[LDA] monoclinic C2H16Ga9N (P21) (remark: doubtful): mh* (harmonic average over directions) = 1.248 mₑ
[HSE06] trigonal RbFeGaF6 (P312), shear strain of +1.2% between the [0001] and [1-100] directions (remark: doubtful: the cells may differ in a second way, such as a distortion that only some of them made, so their differences needn't come from the stated change): energy difference ΔE with respect to the unstrained lattice = 0.038 meV atom⁻¹
[LDA] orthorhombic ordered PbS0.25Se0.5Te0.25 (Cccm): optical reflectivity at a wavelength of 589 nm = 63.07 %, n(589 nm) = 6.119, n(193 nm) = 1.156, imaginary part of the refractive index at 193 nm = 1.397
[r²SCAN] tetragonal Cs2CdGeO4 (I-4): V/N = 19.7 A^3/atom
[SOGGA11] brownmillerite Sr2Fe2O5 (Pbcm), uniaxial strain ∥ [010]: +1.6%: average DOS within approximately ±0.4 eV of the Fermi level = 0.509 states/eV per atom, spin polarisation of the electronic states near the Fermi level = -33.33 %, maximum site-projected spin moment = 3.750 μ_B [experiment: unstrained Sr2Fe2O5 (Pnma): ordered moment = 4.5 μB (for Fe, 77 K)]
[rVV10] 1T-PtS2, under biaxial strain of +2% in the (10-10) plane: calculated energy gap = 0.32 eV [experiment: unstrained PtS2 (P-3m1): band gap = 0.7 eV (powder, quoted from Hulliger)]
[r2SCAN+D3(BJ)] monoclinic C2H4N2Se2 (P21/c), at the lattice parameters of C2H4N2S2: CBM effective mass = 1.09 mₑ
[r²SCAN] In3AlP2As2 (Cmm2): calculated energy gap = 1.13 eV
[HSE06] PdCoNi2Ge2 (P-6m2): calculated energy gap = 0.00 eV
[r2SCAN+D3(BJ)-ATM] C10H4Br4N2 (Cc), at 4 GPa: calculated direct band gap = 3.234 eV
[PBEsol+SOC] tetragonal Hf2MnFeIr2Al2 (P-4m2): calculated energy gap = 0.00 eV
[DD-PBE0] tetragonal Ga2Se2Te (I41md), under biaxial strain of -1% in the (100) plane: calculated direct band gap = 2.604 eV
[TASK] AtBr2Cl (Cmc21): CBM effective mass = 0.77 mₑ
[PET-OMAD-S (machine-learned potential)] rhombohedral MgHg6S7 (R3m): VRH shear modulus G = 14.04 GPa, Hill-averaged Young's modulus = 39.00 GPa, elastic tensor component C11 = 78.90 GPa, elastic tensor component C12 = 53.68 GPa, elastic tensor component C13 = 42.98 GPa, elastic tensor component C33 = 88.14 GPa
[PBEsol+SOC] ZrNI, nanosheet: electron affinity χ = 4.00 eV
[PBEsol] trigonal Al2B6N5P3 (P3m1) (remark: without LO-TO splitting): maximum zone-center phonon frequency (no LO-TO splitting) = 1078 cm⁻¹
[PBEsol] rhombohedral Mn3WO6 (R-3), uniaxial strain ∥ [11-20]: -1.5% (remark: not the ground state): magnetic moment per atom = 1.50 μB/atom
[PBEsol] orthorhombic Mo3Co3Ru2 (Pmm2): min. optical phonon freq. at Γ (imag. as negative) = 78.31 cm⁻¹
[PET-OMAD-S (machine-learned potential)] tetragonal V4Al3 (I4/mmm): V/N = 14.1 A^3/atom
[HSE06] tetragonal Mn5Fe2Pt7 (P4/mmm) (remark: not the ground state): formation energy per atom = -0.68 eV/atom
[r²SCAN] tetragonal YSc2Pd3 (P4/mmm), at 2.5 GPa: V/N = 18.6 A^3/atom
[HSE06] rhombohedral MgTiBr6 (R-3) (remark: doubtful): CBM effective mass = 2.34 mₑ
[PBEsol] SrNiPdGe (P-6m2): calculated energy gap = 0.00 eV
[r²SCAN] rhombohedral Mg2Sn5S5Se2 (R3m), under biaxial strain of -0.8% in the (10-10) plane: V/N = 23.2 A^3/atom
[HSE06] orthorhombic MgZnHfO4 (Imma): calculated direct band gap = 5.123 eV
[HSE03] L12 Ni3Al: elastic tensor component C44 = 132.3 GPa, maximum site-projected spin moment = 0.530 μ_B, ν (Hill average) = 0.297, polycrystalline P-wave velocity = 6.193 km/s, S-wave velocity of the polycrystalline material = 3.330 km/s, Debye characteristic temperature from elastic data = 495.6 K [experiment: C44 = 125.8 GPa (cubic L12, single crystal), ordered moment = 0.075 μB (cubic Cu3Au type (L1_2), for Ni, magnetisation), Poisson's ratio = 0.308 (γ', polycrystalline average), Debye temperature = 467 K (Cu3Au type, calorimetric, from fit at 10 to 15 K)]
[MS-PBEl] tetragonal ZrHfCu (P4/nmm): average DOS within approximately ±0.2 eV of the Fermi level = 0.557 states/eV per atom
[HSE06] trigonal PbCd2Se2Te (P3m1): calculated direct band gap = 1.124 eV
[MACE-MPA-0 (machine-learned potential)] tetragonal La2Rh4IrAs3 (P-4m2) (remark: without LO-TO splitting): maximum zone-center phonon frequency (no LO-TO splitting) = 232 cm⁻¹
[PBEsol+DMFT] tetragonal Mn3Fe3Pt2Ni2 (P4mm): largest local d moment surviving at long times in the paramagnet = 3.653 μ_B, max. instantaneous d moment = 3.793 μ_B
[r²SCAN] orthorhombic Ti2N2S (Cmc21), +2% uniaxial deformation along [001], cell otherwise fixed: calculated direct band gap = 1.601 eV
[MACE-MPA-0 (machine-learned potential)] orthorhombic Sn3N4 (Pnma): min. optical phonon freq. at Γ (imag. as negative) = -64.49 cm⁻¹